PBEsol+SOC gives Pt3Ni2Au in P4/mmm (at 2.5 GPa) a D(E) averaged from about 0.2 eV below to about 0.2 eV above E$_F$ of 1.324 states/eV per atom, a maximum local spin moment of 0.567 Bohr magnetons and a maximum on-site orbital magnetic moment (absolute value) of 0.070 Bohr magnetons.
SevenNet-l3i5 (machine-learned potential) predicts that MgFe$_2$SiP in #107 has an arithmetic mean of the Voigt and Reuss shear moduli of 47.08 GPa, a Young's modulus (Voigt–Reuss–Hill average) of 128.4 GPa, a C$_{11}$ of 241.1 GPa, a C$_{12}$ of 144.9 GPa, a C$_{13}$ of 113.5 GPa and a C$_{33}$ of 206.9 GPa.
HSE06 hybrid DFT predicts that SrAg$_2$S$_2$ in #164 has a computed band gap of 1.93 eV.
HSE06+BSE predicts that YAlO3 in P3m1 (-3% biaxial strain in the (0001) plane) has a n(589 nm) with excitonic effects of 1.992. In the lab, unstrained YAlO3 (Pnma) shows a refractive index of 1.96.
r2SCAN+rVV10 gives NiCu in #221 a mean atomic volume of 10.8 Å³/atom.
r2SCAN meta-GGA predicts that CuAgHgSnSe$_2$Te$_2$ in #5 has a ΔE$_f$ of -0.24 eV per atom.
PET-OMat-S+D3(BJ) (machine-learned potential) gives SrS$_3$ (strontium trisulfide) in #41 a mean atomic volume of 24.2 Å³/atom.
r2SCAN meta-GGA predicts that CsRbTe in #216 has a ΔE$_f$ of -1.22 eV per atom.
MACE-MPA-0 (machine-learned potential) predicts that Bi2GeO5 in Cmc21 has a ΔE$_f$ of -1.60 eV per atom.
r2SCAN+D3(BJ) predicts that InScB$_2$N$_4$ in #121 (remark: doubtful) has a reciprocal of the direction-averaged inverse hole effective mass of 1.699 m_e.
EV93 gives MgCu$_2$SiS$_2$TeSe in #1 (remark: doubtful) a reciprocal of the direction-averaged inverse hole effective mass of 0.678 m_e.
PET-OMAD-S (machine-learned potential) gives ordered GaP$_{0.4}$As$_{0.6}$ in #119 an arithmetic mean of the Voigt and Reuss shear moduli of 40.02 GPa, a Young's modulus (Voigt–Reuss–Hill average) of 100.6 GPa, a C$_{11}$ of 130.2 GPa, a C$_{12}$ of 26.35 GPa, a C$_{13}$ of 51.15 GPa and a C$_{33}$ of 103.4 GPa.
rev-vdW-DF2 gives Ta2NbRe in Fm-3m a mean atomic volume of 16.9 Å³/atom.
HSE06 hybrid DFT gives Zr$_3$N$_2$ in #166 a D(E) averaged from about 0.2 eV below to about 0.2 eV above E$_F$ of 0.293 states/eV per atom.
HSE06+D3 predicts that TeSe$_2$ in #5 has a lattice constant a of 8.020 Å, a cell length b of 4.376 Å, a unit-cell edge length c of 5.208 Å, a density of 5.190 g/cm3, an average nearest-neighbour interatomic distance of 2.441 Å and a β (conventional cell) of 91.42 deg.
mTASK gives LiMgTeI in #160 an electron effective mass of 0.41 m_e.
DFT-LDA gives AlCl2I in C2/m (on the lattice of GaCl2I) (remark: without LO-TO splitting) a highest-frequency Γ mode without LO–TO splitting of 543 cm-1.
r2SCAN meta-GGA predicts that Au$_3$NbSe$_2$STe in #8 has a computed band gap of 0.86 eV.
HSE06 hybrid DFT predicts that Mg$_3$MoP$_4$ in #31 (under uniaxial strain of +1% in the [100] direction) has a lowest zone-centre optic mode frequency (negative when imaginary) of 60.05 cm-1.
DFT (PBEsol) predicts that CuAlSi2O6 in R32 has a computed band gap of 0.89 eV.
r2SCAN meta-GGA predicts that Cs2HfF6 in P-3m1 has a mean atomic volume of 19.3 Å³/atom. In experiments on it, the volume is 19.65 Å³/atom (diffraction).
HSE06+D3(BJ) predicts that Ga$_2$Se$_2$S$_3$ in #12 has a bulk modulus B of 28 GPa.
PET-MAD-S 1.6+D3(BJ) (machine-learned potential) gives In4GeSb2Se in I-42m (on the lattice of In4GeSb2Te) a lowest zone-centre optic mode frequency (negative when imaginary) of 44.70 cm-1.
sX-LDA predicts that gallium(III) antimonide-I ((111) plane strained biaxially by -1.2%) has a computed minimum direct band gap of 0.505 eV. In experiments on unstrained GaSb (zincblende, F-43m), the band gap is 0.81 eV (4 K).